hexagonal close-packed Os: theory against experiment

Shear modulus. Calculations give 285 GPa with r²SCAN+D4, 275 GPa with OFR2, 324 GPa with r²SCAN0, 257 GPa with BEEF-vdW, 297 GPa with r²SCANh, 238.3 GPa with PET-OMAD-S (machine-learned potential), 311 GPa with PBE0, 290 GPa with DFT (LDA), 280 GPa with DFT (r2SCAN), 262 GPa with DFT (PBE), 280.4 GPa with DFT (PBEsol), 278 GPa with PBE+D3, 305 GPa with hybrid DFT (HSE06) and 257 GPa with revPBE. In the lab it is 275.2 GPa (single crystal, Hill average of measured single-crystal constants).

Longitudinal speed of sound. Calculations give 6.02 km/s with r²SCAN+D3, 5.987 km/s with DFT (PBEsol), 5.836 km/s with DFT (PBE), 5.76 km/s with RPBE, 5.94 km/s with OFR2, 6.03 km/s with revTPSS, 5.76 km/s with optB88-vdW, 5.77 km/s with revPBE, 6.05 km/s with MS2, 6.03 km/s with DFT (LDA), 5.74 km/s with rVV10, 5.97 km/s with DFT (r2SCAN), 5.95 km/s with vdW-DF-cx and 5.552 km/s with PET-OMAD-S (machine-learned potential). Measurements give 5750 m/s, or 5.75 km/s (polycrystal, 293 K).

C44. Calculations give 274 GPa with DFT (r2SCAN), 280 GPa with r²SCAN+D3, 278 GPa with r²SCAN+D4, 273.9 GPa with DFT (PBEsol), 260 GPa with B3LYP, 318 GPa with r²SCAN0, 293 GPa with r²SCANh, 264 GPa with LAK, 249 GPa with RPBE, 282 GPa with DFT (LDA), 306 GPa with PBE0, 270 GPa with vdW-DF-cx, 302 GPa with hybrid DFT (HSE06) and 256 GPa with DFT (PBE). In the lab it is 259.2 GPa (single crystal, 300 K) and 270 GPa (single crystal).